{"formula": "MoZrSi4", "sg": "F222", "xc": "MACE-MPA-0 (machine-learned potential)", "volume [Å³/atom]": 15.0}
{"formula": "rutile GeO2", "case": "biaxially strained by +0.75% in the (110) plane", "xc": "PBE", "energy relative to the unstrained cell [meV/atom]": 1.917, "mean in-plane stress, positive in tension [GPa]": 4.271}
{"formula": "hexagonal diamond Si", "sg": "P6_3/mmc", "xc": "MACE-MPA-0 (machine-learned potential)", "volume [Å³/atom]": 20.6, "observed": "Si (Fd-3m): volume 20.02 Å³/atom (300 K, diffraction)"}
{"formula": "AlYN2", "sg": "R3m", "xc": "HSE06", "theoretical band gap [eV]": 2.89}
{"formula": "Ni3B", "sg": "R-3c", "xc": "SevenNet-0 (machine-learned potential)", "elastic constant C44 [GPa]": 44.84}
{"formula": "GaAlO3", "sg": "Pm-3m", "xc": "r2SCAN", "density of states within about 0.2 eV of the Fermi level [states/eV per atom]": 0.352, "shear modulus (Hill average) [GPa]": 74.90, "Young's modulus (Hill average) [GPa]": 199.1, "elastic constant C11 [GPa]": 300.9, "elastic constant C12 [GPa]": 140.2, "elastic constant C44 [GPa]": 71.49}
{"formula": "Zr2PbSnO6", "sg": "Pmm2", "case": "under uniaxial strain of +0.75% in the [010] direction", "xc": "SevenNet-l3i5 (machine-learned potential)", "energy relative to the unstrained cell [meV/atom]": 0.373, "uniaxial stress, positive in tension [GPa]": 1.057}
{"formula": "HfPtS4", "sg": "P3m1", "case": "on the lattice of HfSnS4", "xc": "r²SCAN+D3(BJ)", "elastic constant C33 [GPa]": 10.15, "elastic constant C44 [GPa]": 4.98, "Poisson's ratio (Hill average)": 0.180}
{"formula": "CsCl", "sg": "Pm-3m", "case": "-4.5% biaxial strain in the (110) plane, other dimensions held", "xc": "AM05", "energy relative to the unstrained cell [meV/atom]": 20.99, "mean in-plane stress, positive in tension [GPa]": -2.468}
{"formula": "Ni2PI", "sg": "P3m1", "xc": "revTPSS", "density of states within about 0.2 eV of the Fermi level [states/eV per atom]": 0.981, "mean Fermi velocity [10⁵ m/s]": 2.570}
{"formula": "ordered Sc0.5In0.5N", "sg": "P4/mmm", "xc": "PBE+D3(BJ)-ATM", "lowest optical phonon at the zone centre (negative if imaginary) [cm⁻¹]": 150.2}
{"formula": "PbAu2PSb", "sg": "Amm2", "case": "at the lattice parameters of Au2GePSb", "xc": "r2SCAN", "density of states within about 0.2 eV of the Fermi level [states/eV per atom]": 0.260}
{"formula": "InBi2Ga3N6", "sg": "P31m", "xc": "PBEsol", "density [g/cm³]": 7.775, "mean distance to the nearest neighbour [Å]": 2.036, "lattice constant a [Å]": 5.804, "lattice constant c [Å]": 6.048, "mean distance from the Bi site to its 4 nearest neighbours [Å]": 2.350}
{"formula": "delta-TiN", "xc": "PBE", "volume [Å³/atom]": 9.6, "observed": "volume 9.51 Å³/atom (diffraction)"}
{"formula": "Pt3Nb5Si8", "sg": "Pm", "xc": "PET-OMAD-S (machine-learned potential)", "volume [Å³/atom]": 15.0}
{"formula": "La4TeS3O4", "sg": "Cm", "xc": "PBE", "theoretical smallest direct gap [eV]": 1.695}
{"formula": "TiZrPb2O6", "sg": "P4mm", "case": "biaxially strained by -3% in the (100) plane", "xc": "PBE", "theoretical smallest direct gap [eV]": 2.393}
{"formula": "AgLuS2", "sg": "I4_1/amd", "case": "under biaxial strain of +1.6% in the (100) plane, other dimensions fixed", "xc": "optB88-vdW", "theoretical band gap [eV]": 0.71}
{"formula": "CaCdCl4", "case": "sheet, -3% uniaxial strain in its plane, at right angles to a shortest lattice vector", "xc": "RPBE", "electron affinity [eV]": 4.02}
{"formula": "ZrCaO3", "sg": "P4mm", "xc": "PBE", "remark": "doubtful", "hole mass (harmonic mean over directions) [m_e]": 1.690}
{"formula": "ordered Si0.5Ge0.5", "sg": "Pmma", "case": "biaxially strained by -1.2% in the (100) plane", "xc": "r²SCAN+rVV10", "volume [Å³/atom]": 20.9}
{"formula": "NbSiCSn", "sg": "R3m", "case": "3 GPa", "xc": "WC", "volume [Å³/atom]": 16.5}
{"formula": "NbAg3S4", "sg": "P-43m", "xc": "PBEsol", "shear modulus (Hill average) [GPa]": 14.63, "Young's modulus (Hill average) [GPa]": 37.73, "elastic constant C11 [GPa]": 66.31, "elastic constant C12 [GPa]": 11.66, "elastic constant C44 [GPa]": 9.37}
{"formula": "InAlN2", "sg": "P-6m2", "case": "at 8 GPa", "xc": "SCAN", "volume [Å³/atom]": 12.0}
{"formula": "W2Zr2C3", "sg": "R3m", "case": "biaxially strained by -0.5% in the (0001) plane", "xc": "r2SCAN", "density of states within about 0.2 eV of the Fermi level [states/eV per atom]": 0.402, "energy relative to the unstrained cell [meV/atom]": 0.893, "mean in-plane stress, positive in tension [GPa]": -2.377}
{"formula": "ordered Mg0.5Zn0.5O", "sg": "P3m1", "case": "under biaxial strain of +1.6% in the (0001) plane, other dimensions fixed", "xc": "rigid-ion Morse (force field)", "energy relative to the unstrained cell [meV/atom]": 5.714, "mean in-plane stress, positive in tension [GPa]": 4.658}
{"formula": "W7Mo", "sg": "C2/m", "xc": "PBE", "volume [Å³/atom]": 16.1}
{"formula": "AuPAsBr", "sg": "R3m", "xc": "r²SCAN+rVV10", "theoretical smallest direct gap [eV]": 0.651}
{"formula": "T-CuLa2O4", "sg": "I4/mmm", "case": "biaxially strained by +1% in the (001) plane", "xc": "SevenNet-0 (machine-learned potential)", "energy relative to the unstrained cell [meV/atom]": 1.991, "mean in-plane stress, positive in tension [GPa]": 2.244}
{"formula": "Mo4W2TaTi", "sg": "P4/mmm", "case": "biaxially strained by +1.5% in the (001) plane", "xc": "PBEsol", "strain normal to the (001) plane [%]": -1.028}
{"formula": "GeSi4C", "sg": "Imm2", "xc": "r²SCAN+D3(BJ)", "remark": "doubtful: it includes the strain energy of another functional's geometry", "formation energy [eV/atom]": 0.24}
{"formula": "Nb2TiCN2", "sg": "P3m1", "xc": "SCAN", "density of states within about 0.2 eV of the Fermi level [states/eV per atom]": 0.432}